{"compound": "Zr4C3N", "space_group": "R-3m, rhombohedral", "method": "PBEsol", "mean density of states in a window of roughly ±0.4 eV centred on EF [states/eV per atom]": 0.171}
{"compound": "Cd3HgSb4S8Cl4", "space_group": "Pm, monoclinic", "method": "PET-OMat-S+D3(BJ) (machine-learned potential)", "mean atomic volume [Å³/atom]": 23.1}
{"compound": "willemite-II Si3N4", "space_group": "I-43d", "method": "HSE03", "calculated largest eigenvalue gap in the neighborhood of the Fermi level [eV]": 5.283, "calculated gap between the highest occupied and lowest unoccupied levels [eV]": 5.283, "experiment": "Si3N4 (amorphous): band gap 5.0 eV (approximate value)"}
{"compound": "Ta2WMoSi8", "space_group": "Cmm2, orthorhombic", "method": "r2SCAN", "mean atomic volume [Å³/atom]": 14.0}
{"compound": "NaSbO2", "space_group": "C2/c, monoclinic", "method": "LDA", "remark": "doubtful: it includes the strain energy of another functional's geometry", "E_f [eV atom⁻¹]": -1.71}
{"compound": "Si7C3Ge4", "space_group": "R3m, rhombohedral", "system": "neutral point defect V_Si (site 4 of 7), 42-atom supercell", "method": "PBEsol", "mean density of states in a window of roughly ±0.4 eV centred on EF [states/eV per atom]": 0.170}
{"compound": "Y4Bi3Sb", "space_group": "Pm-3m, cubic", "system": "neutral point defect Bi_Sb, 32-atom cell, chemical potentials of the pure elements", "method": "PBE", "formation enthalpy [eV]": 0.48}
{"compound": "InGaZnO4", "space_group": "R3m", "system": "neutral Zn vacancy, 28-atom cell, from the pure elements", "method": "MACE-MPA-0 (machine-learned potential)", "formation enthalpy [eV]": 5.53}
{"compound": "GaVC2", "space_group": "P63mc, hexagonal", "system": "(11-20) face, 8.3 Å thick film", "method": "PBEsol", "electron affinity [eV]": 4.14}
{"compound": "LaYSb2", "space_group": "R-3m, rhombohedral", "system": "(11-20) face, 4.5 Å thick film", "method": "PBEsol", "E_vac − E_VBM [eV]": 4.00}
{"compound": "rutile GeO2", "space_group": "P42/mnm", "system": "(001) surface, 4.3 Å film", "method": "revTPSS", "remark": "doubtful: it includes the strain energy of another functional's geometry", "E_surf [J m⁻²]": 2.31}
{"compound": "SnSSe", "space_group": "C2, monoclinic", "method": "PBE", "lattice parameter a [Å]": 13.09, "unit-cell parameter b [Å]": 7.634, "cell parameter along the c axis [Å]": 7.638}
{"compound": "HfTe2", "space_group": "P-3m1, trigonal", "system": "neutral point defect Li_i, +1.2% biaxial strain in the (0001) plane, 27-atom supercell", "method": "PBE+D3(BJ)", "largest atomic shift in the host crystal [Å]": 0.038}
{"compound": "InGaSSe", "space_group": "R3m, rhombohedral", "method": "PBE+D3(BJ)", "calculated largest eigenvalue gap in the neighborhood of the Fermi level [eV]": 0.763, "calculated gap between the highest occupied and lowest unoccupied levels [eV]": 0.763}
{"compound": "perovskite SrSnO3", "space_group": "Pnma, orthorhombic", "system": "(001) face, 8.7 Å thick film", "method": "PBE", "E_vac − E_VBM [eV]": 5.85, "experiment": "SrSnO3 (Pnma): ionisation energy 7.923 eV (film, 11 nm, in situ UPS)"}
{"compound": "CuPt", "space_group": "P4/mmm", "system": "(110) surface, 7.8 Å film", "method": "LDA", "vacuum work function [eV]": 5.59}
{"compound": "PdNi3", "space_group": "Pmmm, orthorhombic", "system": "(110) face, 6.2 Å thick film", "method": "LDA", "magnetization M [Bohr magnetons per atom]": 0.62}
{"compound": "SiC", "space_group": "C2/m, monoclinic", "system": "(100) face, 19.9 Å thick film", "method": "r2SCAN+D3(BJ)", "E_surf [J m⁻²]": 1.66, "experiment": "SiC (hexagonal, P63mc): mean surface energy 3 J/m²"}
{"compound": "ordered In0.5Al0.5N", "space_group": "P3m1, trigonal", "system": "(11-20) face, 6.6 Å thick film", "method": "r2SCAN", "E_surf [J m⁻²]": 1.52}
{"compound": "Si4C3Ge", "space_group": "Pm, monoclinic", "system": "point defect Ga_Si (next to 4 C), 1/16 substitution", "method": "PBE", "mean density of states in a window of roughly ±0.4 eV centred on EF [states/eV per atom]": 0.072}
{"compound": "MgIn3Pt4Zn4", "space_group": "Pmm2", "method": "PBEsol", "E_f [eV atom⁻¹]": -0.44}
{"compound": "In2Ga2AlSb5", "space_group": "R3m, rhombohedral", "system": "(11-20) face, 4.5 Å thick film", "method": "revTPSS", "electron affinity [eV]": 3.73}
{"compound": "ZnSiO3", "space_group": "R3c, rhombohedral", "method": "rigid-ion Morse (force field)", "G_Hill [GPa]": 74.81, "modulus of elasticity (Hill average) [GPa]": 198.3, "elastic stiffness constant C11 [GPa]": 406.2, "elastic stiffness constant C12 [GPa]": 166.6, "elastic stiffness constant C13 [GPa]": 73.14, "elastic stiffness constant C33 [GPa]": 308.9}
{"compound": "fcc Zn", "system": "(001) face, 9.6 Å thick film", "method": "rSCAN", "vacuum work function [eV]": 4.64, "experiment": "Zn (P63/mmc): work function 4.3 eV (approximate value, photoelectric)"}